Ga3In2P4Sb [Imm2]
functional: mBEEF
atomic volume: 24.1 Å³/atom

LiAgB2Te4 [I-4]
functional: MACE-MPA-0 (machine-learned potential)
remark: doubtful: it relaxed to a cell whose proportions differ from the given one's by over 8%
atomic volume: 24.1 Å³/atom

InAl2As3 [Imm2], at 4 GPa
functional: DFT-PBEsol
atomic volume: 23.2 Å³/atom

MoIrGe [F-43m]
functional: PET-MAD-S 1.6 (machine-learned potential)
atomic volume: 17.2 Å³/atom

LiTiNO [Pmmn]
functional: DFT-PBEsol
atomic volume: 9.0 Å³/atom

scheelite-type scandium vanadate, -1.5% biaxial strain in the (001) plane
functional: DFT-r2SCAN
atomic volume: 10.3 Å³/atom
experimental value: unstrained ScVO4 (I41/amd): volume = 11.79 Å³/atom (296 K, diffraction)

CsLiI2 [P4/nmm], +3% uniaxial strain along [001]
functional: DFT-PBEsol
atomic volume: 40.8 Å³/atom

aluminium phosphide (AlP) [P42/mnm], +3% uniaxial strain along [001]
functional: DFT-r2SCAN
atomic volume: 21.6 Å³/atom